{"compound": "Cd2HfZrN4", "space_group": "P2/m", "method": "rev-vdW-DF2", "volume [Å³/atom]": 12.9}
{"compound": "CsGeBiI6", "space_group": "P312, #149", "method": "DFT-HSE06", "volume [Å³/atom]": 51.9}
{"compound": "Cd2Zn4S5Te", "space_group": "P3, #143", "system": "-4.5% isotropic strain within the (0001) plane", "method": "DFT-r2SCAN", "volume [Å³/atom]": 21.4}
{"compound": "rocksalt indium(II) telluride", "method": "DFT-HSE06", "volume [Å³/atom]": 29.9, "experiment": "volume = 29.22 Å³/atom (diffraction)"}